In experiments on unstrained MgPd (Pm-3m), the volume is 15.19 Å³/atom (diffraction).
Q: What does r²SCAN give for CsCl-type MgPd ((001) plane strained biaxially by -1%)?
A: The volume per atom is 16 A^3/atom.

Q: What does GGA-PBEsol give for CaAl2C2 [P-3m1]?
A: The volume per atom is 13 A^3/atom.

Experimentally, BP (F-43m) has a volume of 11.77 Å³/atom (diffraction).
Q: What does GGA-PBEsol give for wurtzite BP [P63mc]?
A: The volume per atom is 12 A^3/atom.

Task: estimate the LDA result for cubic LaYSn6 [No. 225].
Answer: volume per atom 25 A^3/atom